compound & space group & case & method & remark & result & measured \\
\hline
Zr2Rh4AlPb & R-3m & Nb substituting for Zr, 1 in 8 & PET-OMat-S (machine-learned potential) & - & substitution energy 1.23 eV & - \\
monoclinic AlInScN3 & Cc, No. 9 & - & PBE & - & lattice constant a 10.27 Å; lattice constant b 5.912 Å; lattice constant c 5.335 Å; density 4.690 g/cm³; mean distance to the nearest neighbour 1.987 Å; β of the conventional cell 90.17 ° & - \\
CuPt-ordered In2PAs(11-20) surface & R3m, No. 160 & 8.6 Å slab & PET-OMat-S (machine-learned potential) & - & surface energy 0.49 J/m2 & - \\
monoclinic Hf5N5SO & Cm, No. 8 & - & SevenNet-l3i5 (machine-learned potential) & - & shear modulus (Hill average) 63.02 GPa; Young's modulus (Hill average) 167.5 GPa; highest zone-centre vibration of the computed cell 661.2 cm⁻¹; energy of mixing from Hf5N5O2 and Hf5N5S2 in the C2/m structure 29.94 meV/atom; Poisson's ratio (Hill average) 0.329; longitudinal speed of sound in a polycrystal 4.819 km/s & - \\
rhombohedral CdSnAs2 (cadmium tin arsenide) & R-3m, No. 166 & neutral As-on-Sn antisite, relative to the pure elements, supercell of 28 atoms & TPSS & doubtful: it includes the strain energy of another functional's geometry & formation energy 0.59 eV & - \\
Li3Ag & Fm-3m & (110) surface, 4.5 Å film & AM05 & - & surface energy 0.68 J/m2 & - \\
Pb2HfTiO6 & P4mm & - & LDA & - & calculated widest gap near the Fermi level 2.354 eV; calculated gap between filled and empty levels 2.354 eV & - \\
orthorhombic SnCuNi2(100) surface & Ama2, No. 40 & 6.4 Å slab & PBEsol & - & density of states within about 0.2 eV of the Fermi level 0.662 states/eV per atom & - \\
GeSiCSn & R3m & (11-20) surface, 7.5 Å film & PBEsol & - & ionization energy 4.53 eV & - \\
WSe2 (tungsten diselenide) & - & Br incorporated on the Se sublattice in a sheet, on 1 of 24 sublattice sites & PBEsol & doubtful & substitution energy 1.51 eV & - \\
SnSiGe2 & Pmn21 & (100) surface, 6.2 Å film, hydrogen-capped & r2SCAN & - & ionization energy 4.82 eV & - \\
trigonal Al2GaSb3 & P3m1, No. 156 & - & PBEsol & - & volume 29.1 Å³/atom & - \\
rhombohedral PtTe & R-3m, No. 166 & - & PBE & - & volume 23.7 Å³/atom & volume 22.65 Å³/atom (diffraction) \\
WP2 & C2/m & (100) surface, 7.4 Å film & optB88-vdW & doubtful: it includes the strain energy of another functional's geometry & surface energy 1.73 J/m2 & - \\
monoclinic Bi2Sb2SeTe5(010) surface & Cm, No. 8 & 6.4 Å slab & PBEsol & - & work function 4.65 eV & - \\
hexagonal LiIO3 (lithium iodate) & P63, No. 173 & - & PBE & - & lattice constant a 5.533 Å; lattice constant c 5.296 Å & a = 5.482, c = 5.171 Å (α, 298 K) \\
orthorhombic V3NbO8 & C222, No. 21 & - & MACE-MPA-0 (machine-learned potential) & - & volume 12.3 Å³/atom & - \\
tetragonal FeTi2Hf & P4/mmm, No. 123 & - & LDA & - & elastic constant C13 105.3 GPa; elastic constant C33 207.8 GPa; elastic constant C44 49.26 GPa; Poisson's ratio (Hill average) 0.328; longitudinal speed of sound in a polycrystal 5.007 km/s; transverse speed of sound in a polycrystal 2.533 km/s & - \\
hexagonal HfSSe & P-6m2, No. 187 & - & r²SCAN+rVV10 & doubtful: the average over energy may be far from the value at the Fermi level itself, and can even change the other way & density of states within about 0.4 eV of the Fermi level 0.125 states/eV per atom & - \\
monoclinic ZnAgCa(001) surface & C2/m, No. 12 & 21.1 Å slab & optB88-vdW & - & calculated band gap 0.00 eV & - \\
MgCdZnO3 & P3m1 & N substituting for O (site 5 of 6), 1 in 18 & HSEsol & - & calculated widest gap near the Fermi level 0.858 eV; calculated gap between filled and empty levels 0.000 eV; net spin moment of the cell 1 μB; largest spin moment on one atom 0.602 μB & - \\
rhombohedral NbBiNa2O6 & R3, No. 146 & neutral missing O atom (site 1 of 2), 30-site supercell & HSE06@PBE & doubtful & calculated widest gap near the Fermi level 2.100 eV & - \\
B1 zinc oxide & - & - & r2SCAN & - & volume 9.7 Å³/atom & ZnO (P63mc): volume 11.80 Å³/atom (diffraction) \\
Fe & I4/mmm & neutral B interstitial, 32-atom cell & PBE & - & largest shift of a host atom 0.184 Å & - \\
monoclinic AlGa2InAs4 & Cm, No. 8 & - & r2SCAN & - & calculated band gap 0.86 eV & - \\
NbWS2Se2 & Cm & - & r²SCAN+D3(BJ) & - & calculated band gap 0.00 eV & - \\
moganite (silica) & C2/c, No. 15 & (001)-oriented surface, 3.4 Å slab & HSE06@PBE & - & electron affinity 3.13 eV & SiO2 (amorphous): electron affinity 0.9 eV (298 K) \\
hexagonal CuCo(11-20) surface & P-6m2, No. 187 & 7.5 Å slab & vdW-DF-cx & - & density of states within about 0.2 eV of the Fermi level 1.202 states/eV per atom; spin polarisation near the Fermi level -69.72 %; largest spin moment on one atom 1.864 μB & - \\
tetragonal VTa2C3 & I4/mmm, No. 139 & - & RPBE & - & density of states within about 0.4 eV of the Fermi level 0.432 states/eV per atom & - \\
orthorhombic TiHfAl4O10 & Amm2, No. 38 & N incorporated on the O sublattice (next to 2 Al and 2 Hf), 10% N doping & PBEsol & - & net spin moment of the cell 0.928 μB & - \\
m-hafnia & - & neutral missing Hf atom, 24-site supercell & PBE & doubtful: the moment doesn't fit the electron count, so bands are partly filled on this k-mesh & net spin moment of the cell 2.134 μB; largest spin moment on one atom 0.669 μB & - \\
Ti2NbN3 & Immm & neutral N vacancy (site 1 of 2), 30-atom cell & PBE & - & density of states within about 0.4 eV of the Fermi level 0.444 states/eV per atom & - \\